| compound | symmetry | functional | result | expt. |
|---|---|---|---|---|
| UWO<sub>5</sub> | P222<sub>1</sub>, orthorhombic | r²SCAN+U | calculated band gap 0.65 eV | - |
| Rb<sub>4</sub>MgH<sub>6</sub> | P4/mnc, tetragonal | r2SCAN | mean Bader basin volume (Rb) 30.4 Å³; mean Bader basin volume (Mg) 6.2 Å³; mean Bader basin volume (H) 18.3 Å³ | - |
| YCoSn3 | I4mm | r2SCAN | shear modulus 16.8 GPa; Young's modulus 46.9 GPa; Poisson ratio 0.40; density 7.32 g/cm³; hydrostatic bulk modulus 76.5 GPa; universal anisotropy index 6.9 | - |
| WCr<sub>2</sub>Si<sub>6</sub> | C222, orthorhombic | r2SCAN | shear modulus 169 GPa; Young's modulus 404 GPa; Poisson ratio 0.19; density 6.87 g/cm³; hydrostatic bulk modulus 220 GPa; universal anisotropy index 0.03 | - |
| GaGeI | Cmcm, orthorhombic | r²SCAN+rVV10 | mean Bader charge (Ga) 0.59 e; mean Bader charge (Ge) -0.18 e; mean Bader charge (I) -0.40 e | - |
| C32H32Br2N4Pd | P-1 | r²SCAN+rVV10 | volume 10.3 Å³ per atom | - |
| Sr2SnSe4 | Ama2 | r²SCAN+rVV10 shifted to the HSE06 gap | onset of direct absorption at 1 per μm 2.95 eV; calculated onset above band gap 0.07 eV; onset of direct absorption at 10 per μm 3.20 eV; direct absorption at 589 nm 0.00 per μm; efficiency of an ideal solar cell 0.5 μm thick by direct absorption 5.2 % | - |
| Tl<sub>2</sub>PbMo<sub>2</sub>O<sub>8</sub> | R-3m, rhombohedral | r²SCAN shifted to the HSE06 gap with spin–orbit coupling | refractive index at 589 nm (across c) 2.26; refractive index at 589 nm (along c) 2.23 | - |
| Cs<sub>3</sub>SrMg<sub>2</sub>H<sub>9</sub> | P-3m1, trigonal | r2SCAN | volume 17.2 Å³ per atom | - |
| Na9CeSi4S12 | C2 | r2SCAN | mean Bader charge (Na) 0.87 e; mean Bader charge (Ce) 1.93 e; mean Bader charge (Si) 2.00 e; mean Bader charge (S) -1.48 e | - |
| BaSc2F8 | C2 | r2SCAN | calculated band gap 7.08 eV | - |
| Rb2Y2TiSe6 | C2/m | r²SCAN+rVV10 | mean Bader basin volume (Rb) 28.8 Å³; mean Bader basin volume (Y) 15.0 Å³; mean Bader basin volume (Ti) 10.0 Å³; mean Bader basin volume (Se) 37.2 Å³ | - |
| Cu<sub>3</sub>Ni<sub>3</sub>S<sub>8</sub> | R-3m, rhombohedral | r2SCAN | magnetisation 0.083 T; spin polarisation at Fermi level 46 % | - |
| PtSnTe<sub>4</sub> | P2/m, monoclinic | r²SCAN+rVV10 | interband ε2 (3 eV) 11; interband ε2 (5 eV) 7.4 | - |
| Y<sub>2</sub>CoGa<sub>4</sub>Ge<sub>2</sub> | I4/mmm, tetragonal | r2SCAN | mean Bader charge (Y) 1.58 e; mean Bader charge (Co) -0.60 e; mean Bader charge (Ga) 0.05 e; mean Bader charge (Ge) -1.37 e | - |
| C<sub>12</sub>H<sub>6</sub>Li<sub>2</sub>O<sub>4</sub> | P2<sub>1</sub>/c, monoclinic | r²SCAN+rVV10 | mean Bader basin volume (Li) 3.2 Å³; mean Bader basin volume (H) 5.6 Å³; mean Bader basin volume (C) 9.4 Å³; mean Bader basin volume (O) 17.6 Å³ | - |
| K<sub>4</sub>AtBr<sub>3</sub> | Cmmm, orthorhombic | r²SCAN+rVV10 | distance to the next valence band 0.22 eV | - |
| Y<sub>4</sub>Ni<sub>3</sub>Ga<sub>16</sub> | P4/mmm, tetragonal | r2SCAN | nearest neighbours (Ni–Ga) 2.41 Å; nearest neighbours (Ga–Ga) 2.57 Å; nearest neighbours (Y–Ga) 2.98 Å | - |
| Ru2NdP2 | No. 139 | r2SCAN | mean Bader basin volume (Nd) 18.9 Å³; mean Bader basin volume (Ru) 16.1 Å³; mean Bader basin volume (P) 16.7 Å³ | - |
| PtInGe | R-3m, rhombohedral | r2SCAN | mean interband ε2 from 800 to 2500 nm 28 | - |
| Y<sub>3</sub>PtIn<sub>3</sub>Si<sub>2</sub> | P-62m, hexagonal | r2SCAN | field gradient Vzz (Si) -3.79 ×10²¹ V/m²; field gradient's asymmetry (Si) 0.00 | - |
| Hf<sub>2</sub>Ti<sub>3</sub>Ni<sub>2</sub> | C2/m, monoclinic | r2SCAN | elastic constant (C11) 212 GPa; elastic constant (C12) 120 GPa; elastic constant (C13) 98.6 GPa; elastic constant (C22) 159 GPa; elastic constant (C23) 118 GPa; elastic constant (C33) 185 GPa | - |
| TiNbNi | Fmmm | r2SCAN | calculated band gap 0.00 eV | - |
| Zn<sub>3</sub>TeO<sub>6</sub> | R3, rhombohedral | r2SCAN | volume 10.7 Å³ per atom | Zn3TeO6 (C2/c): volume 11.32 Å³/atom (293 K, diffraction) |